Computed values

We ran GW (G₀W₀@PBEsol) on MgCdTe2 in P3m1, trigonal (biaxially strained by +1.6% in the (0001) plane) and found that its computed minimum direct energy gap is 2.058 eV.

When Zn2HgBeTe4 in C2, monoclinic (biaxially strained by +1.6% in the (001) plane) is calculated with HSE06@PBE, the computed minimum direct energy gap is 1.634 eV.

We ran PBE on t-ZrO2 and found that its computed minimum direct energy gap is 4.112 eV. Experimentally, ZrO2 (tetragonal, P42/nmc) has a smallest direct gap of 5.87 eV (film, nanostructure, 5 nm layers in Al2O3 nanolaminate, Al2O3 absorption subtracted, optical transmission and reflection).

We ran PBEsol on CdSn2GeO4 in Cm and found that its computed minimum direct energy gap is 0.676 eV.

When β-SnS in Cmcm, orthorhombic is calculated with vdW-DF2, the computed minimum direct energy gap is 1.132 eV. Experimentally, SnS (alpha-SnS, orthorhombic Pnma) has a smallest direct gap of 1.39 eV (single crystal, 27 K, spectroscopic ellipsometry).

When Ti3SrBa2O9 in Cm, monoclinic (biaxially strained by -0.5% in the (001) plane) is calculated with rSCAN, the computed minimum direct energy gap is 2.729 eV.

When HfMgO3 in Cmce, orthorhombic is calculated with LDA+U, the computed minimum direct energy gap is 3.432 eV.

We ran HSE06@PBE on Zr2BaSrO6 in P4/mmm, tetragonal and found that its computed minimum direct energy gap is 5.445 eV.

When MgGeO3 in P4mm, tetragonal (under an applied pressure of 0.5 GPa) is calculated with PBE0@PBE, the computed minimum direct energy gap is 4.820 eV. Experiment gives MgGeO3 (Pbca) at ambient pressure an optical gap of 5.68 eV (polycrystal, 295 K, diffuse reflectance).

When AlGaIn2N4 in Pc, monoclinic (biaxially strained by -0.8% in the (001) plane) is calculated with mBJ, the computed minimum direct energy gap is 1.986 eV.

We ran HSE06@PBE on willemite-II Si3N4 and found that its computed minimum direct energy gap is 5.731 eV. Experimentally, Si3N4 (γ, spinel, Fd-3m) has a band gap of 5.05 eV.

We ran HSE06 on cubic TiSrO3 and found that its computed minimum direct energy gap is 3.548 eV. As measured, it has a smallest direct gap of 3.75 eV (cubic perovskite).